TiSiO4 in No. 65, +0.8% equibiaxial strain in (010) by HSE → calculated smallest direct gap 2.597 eV
ordered Sc0.25Ga0.25Al0.5N in No. 6, +0.8% equibiaxial strain in (001) by mBJ → mean electron mass 0.36 m_e
CdMnCl4, atomically thin sheet, +2% in-plane uniaxial strain perpendicular to the shortest lattice vector, other dimensions fixed by GGA-PBE → net moment 0.8 μB/atom
HfSSe in No. 12, shear strain of +1.2% between the [010] and [100] directions by PET-OMat-S+D3(BJ) (machine-learned potential) (remark: without LO-TO splitting) → top optical phonon 310 cm-1
ZrPtS2Se2 in No. 12, +1% equibiaxial strain in (100) by TASK (remark: doubtful: the gap is so narrow that the bands may be crossed or inverted) → calculated band gap 0.1 eV
TiSSe, atomically thin sheet by r²SCAN → mean electron mass 1.61 m_e
Co5AuSn2 in Amm2 by PET-OMat-S (machine-learned potential) (remark: without LO-TO splitting) → top optical phonon 235 cm-1
ordered HfS0.25Se1.75 in No. 8 by GGA-PBE (remark: doubtful: the gap is so narrow that the bands may be inverted) → hole mass (harmonic mean over directions) 0.284 m_e
KLiSnN2 in No. 115, -0.5% equibiaxial strain in (100) by r²SCAN → mean electron mass 0.22 m_e
ordered W0.75Mo0.25B2 in No. 156, shear strain of +3.38% between the [11-20] and [1-100] directions by GGA-PBE → calculated band gap 0.0 eV
cubic NdNiO3 by PET-OMat-S (machine-learned potential) (remark: not the ground state) → volume 11 Å³/atom; vs measured: NdNiO3 (Pnma): volume = 11.04 Å³/atom (diffraction)
ZrWO5 in No. 107, under 7.5 GPa by LDA → calculated band gap 1.5 eV
TiMoN2 in Pmm2 by SevenNet-l3i5 (machine-learned potential) → bulk modulus 260 GPa
SnSi5C6 in No. 146, +1.6% equibiaxial strain in (0001) by GGA-PBE → hole mass (harmonic mean over directions) 0.601 m_e
CaTi2S4 in I41/amd by GGA-PBEsol → density 3.322 g/cm³, mean distance to the nearest neighbour 2.449 Å, lattice constant a 8.110 Å, lattice constant c 8.026 Å, shortest distance from Ti to another atom 2.413 Å
NaLaZr2O6 in No. 51, +3.6% equibiaxial strain in (010) by r²SCAN → energy relative to the unstrained cell 33.28 meV/atom, mean in-plane stress, positive in tension 10.60 GPa